First-principles data

* orthorhombic Ag<sub>2</sub>CuAu<sub>9</sub> (Cmmm, #65), at a pressure of 4 GPa: hybrid DFT (HSE06) volume 16.7 Å³/atom
* gamma′-AlPt<sub>3</sub>, biaxially strained by -2% in the (111) plane: DFT (PBEsol) volume 14.1 Å³/atom
* body-centered cubic sulfur hexafluoride, at a pressure of 2 GPa: rev-vdW-DF2 (remark: doubtful: two programs disagree under rev-vdW-DF2) volume 12.5 Å³/atom; vs experiment: SF6 (C2/m) at ambient pressure: volume 12.64 Å³/atom (diffraction)
* Pt3S3TeSe2 (Cm), +1.6% biaxial strain in the (001) plane: PET-OMat-S (machine-learned potential) (remark: doubtful: it relaxed to a cell whose proportions differ from the given one's by over 8%) volume 23.2 Å³/atom
* monoclinic Ni<sub>2</sub>VSi (P2<sub>1</sub>/m, #11), at a pressure of 15 GPa: PET-OMAD-S (machine-learned potential) volume 10.6 Å³/atom
* LaCoAs (I41md): DFT (PBEsol) volume 19.6 Å³/atom
* tetragonal Rb<sub>2</sub>CsPO<sub>4</sub> (I-42m, #121): hybrid DFT (HSE06) volume 20.9 Å³/atom
* tetragonal NiHfSiAs (P4/nmm, #129): DFT (LDA) volume 14.7 Å³/atom
* trigonal Bi<sub>5</sub>SbS<sub>4</sub>Te<sub>5</sub> (P3m1, #156), biaxially strained by +1% in the (0001) plane: PET-OMat-S+D3(BJ) (machine-learned potential) volume 29.9 Å³/atom
* trigonal TaHf<sub>2</sub>S<sub>5</sub>Te (P3m1, #156): rVV10 volume 23.0 Å³/atom
* tetragonal GaIn<sub>2</sub>BAs<sub>4</sub> (I-42m, #121): r2SCAN+SOC volume 22.8 Å³/atom
* triclinic MnMg<sub>2</sub>TeO<sub>6</sub> (P1, #1), ferromagnetic alignment: DFT (PBEsol) volume 11.0 Å³/atom
* rhombohedral Ni<sub>4</sub>B (R-3m, #166): DFT (PBEsol) volume 9.9 Å³/atom
* hexagonal BiNa (P6<sub>3</sub>/mmc, #194): DFT (r2SCAN) volume 30.4 Å³/atom
* orthorhombic Al<sub>6</sub>Mn<sub>5</sub> (Immm, #71): r2SCAN+rVV10 volume 14.1 Å³/atom
* orthorhombic tantalum digermanide (TaGe<sub>2</sub>) (Pnma, #62): DFT (r2SCAN) volume 16.8 Å³/atom; vs experiment: TaGe2 (P6222): volume 15.79 Å³/atom (diffraction)
* trigonal antimony triselenide (Sb<sub>2</sub>Se<sub>3</sub>) (P-3m1, #164): HSE06+D3(BJ) volume 25.9 Å³/atom; vs experiment: Sb2Se3 (Pnma): volume 27.09 Å³/atom (diffraction)
* MnFePd2Ni4 (Pmm2): DFT (r2SCAN) volume 12.3 Å³/atom
* Cs2HfBr5I (I4mm), +2% biaxial strain in the (110) plane: hybrid DFT (HSE06) volume 40.9 Å³/atom
* Ca2CuGa3Al4 (P-4m2): DFT (PBEsol) volume 18.9 Å³/atom
* orthorhombic Na<sub>2</sub>AuAsS<sub>4</sub> (Pmn2<sub>1</sub>, #31): PET-OMat-S (machine-learned potential) volume 24.6 Å³/atom
* orthorhombic ordered Ga<sub>0.25</sub>Al<sub>0.75</sub>P<sub>0.5</sub>As<sub>0.5</sub> (Amm2, #38): PET-OMat-S (machine-learned potential) volume 22.2 Å³/atom
* C9H6FeO8 (P-1), at 0.5 GPa: PET-MAD-S 1.6+D3(BJ) (machine-learned potential) volume 11.0 Å³/atom; vs experiment: C9H6FeO8 (P-1) at ambient pressure: volume 11.81 Å³/atom (100 K, diffraction)
* monoclinic TaZr<sub>2</sub>HfTe<sub>8</sub> (C2/m, #12): rev-vdW-DF2 volume 28.8 Å³/atom
* NaCu3S2 (R-3m): PET-OMat-S (machine-learned potential) volume 16.8 Å³/atom
* orthorhombic ordered In<sub>0.8</sub>Ga<sub>0.2</sub>P<sub>0.8</sub>Sb<sub>0.2</sub> (Imm2, #44): WC volume 26.4 Å³/atom
* BaPd2In5 (Immm): PET-OMat-S (machine-learned potential) volume 25.2 Å³/atom
* tetragonal WTiCs<sub>2</sub>N<sub>4</sub> (I-4, #82): PBEsol0+SOC volume 19.5 Å³/atom
* hexagonal CuNaSe (P6<sub>3</sub>/mmc, #194): r2SCANh volume 19.7 Å³/atom; vs experiment: CuNaSe (P4/nmm): volume 19.11 Å³/atom (diffraction)
* cubic Bi<sub>2</sub>Na (Fd-3m, #227): DFT (PBEsol) volume 33.0 Å³/atom
* trigonal Sn<sub>3</sub>VSe<sub>8</sub> (P-3m1, #164): DFT (LDA) volume 23.4 Å³/atom
* triclinic C<sub>4</sub>H<sub>6</sub>N<sub>2</sub>O<sub>4</sub> (P-1, #2), at a pressure of 3 GPa: r2SCAN+D3(BJ)-ATM volume 7.8 Å³/atom; vs experiment: C4H6N2O4 (P-1) at ambient pressure: volume 9.08 Å³/atom (150 K, diffraction)